Calculations on Si8GeC5Sn2 [P3m1] with GFN1-xTB (tight binding) (remark: doubtful: the cell and its end members may not have kept one structure) yield an energy of mixing from Si4Ge3Sn and Si4C3Sn in the P3m1 structure of 122.7 meV/atom. Calculations on a sheet of HfSnSe2Te2 [P2/m] (1 layer) with RPBE yield a theoretical band gap of 0.00 eV. With LAK, we obtain for a (010)-oriented Ta2O5 surface [Cmmm] (film 19.7 angstroms in thickness) an electron affinity of 4.31 eV. When Ta2O5 (phase not stated) is measured, the electron affinity is 3.3 eV. Calculations on NaBiSeTe [R3m] with PW91 yield a theoretical smallest direct gap of 1.314 eV. Calculations on MgCdZn2S4 [P3m1] with DFT-PBE yield a lattice constant a of 3.971 Å, a lattice constant c of 13.04 Å, a density of 3.689 g/cm³, a mean distance to the nearest neighbour of 2.397 Å and a shortest distance between two atoms of 2.352 Å. Calculations on a (11-20)-oriented 211 MAX phase Nb2AlC surface (film 4.7 angstroms in thickness) with MACE-MPA-0 (machine-learned potential) yield a surface energy of 2.36 J/m². With DFT (LDA), we obtain for a (100)-oriented ordered PtGe0.5Si0.5 surface [Pmma] (film 9.9 angstroms in thickness) a density of states within about 0.2 eV of the Fermi level of 0.189 states/eV per atom. Calculations on a neutral Ga interstitial in Ga [Cmce] (32-atom cell) with DFT-PBE yield a largest shift of a host atom of 0.329 Å. With DFT-PBEsol, we obtain for a (111)-oriented L12 AuCu3 surface (film 4.3 angstroms in thickness) (remark: doubtful: the k-mesh, or the interpolation on it, may be too coarse) a density of states within about 0.2 eV of the Fermi level of 0.308 states/eV per atom. With DFT (LDA), we obtain for Lu2Zn17 [R-3m] a density of states within about 0.4 eV of the Fermi level of 0.241 states/eV per atom. With DFT-PBEsol, we obtain for a thin (110)-oriented layer of AuCu (≈10 Å thick, Au → Ni substitution at the outermost Au sites) a work function of 4.82 eV. With rev-vdW-DF2, we obtain for PbSiAsSb [R3m] a volume of 33.6 Å³ per atom. Calculations on a (010)-oriented InGaAlAs3 surface [Imm2] (film 6.2 angstroms in thickness) with PBE0@PBE yield an ionization energy of 5.76 eV. With DFT-r2SCAN, we obtain for a nanosheet of BP [P6_3/mmc] (1 ML) an electron affinity of 4.18 eV. Calculations on a (001)-oriented body-centered cubic K surface (film 15.6 angstroms in thickness) with DFT-r2SCAN yield a theoretical band gap of 0.00 eV. As measured, bulk K (Im-3m) has a band gap of 0 eV (a metal, no gap). Calculations on Si2GeO6 [C222] with DFT-PBEsol yield a theoretical band gap of 4.45 eV.